DFT results

CaBeZn2S4 in P3m1 | LDA | volume 19.5 Å³/atom
FeYO3 in R-3c | PET-OMat-S (machine-learned potential) | volume 11.7 Å³/atom; vs experiment: FeYO3 (Pnma): volume = 11.19 Å³/atom (diffraction)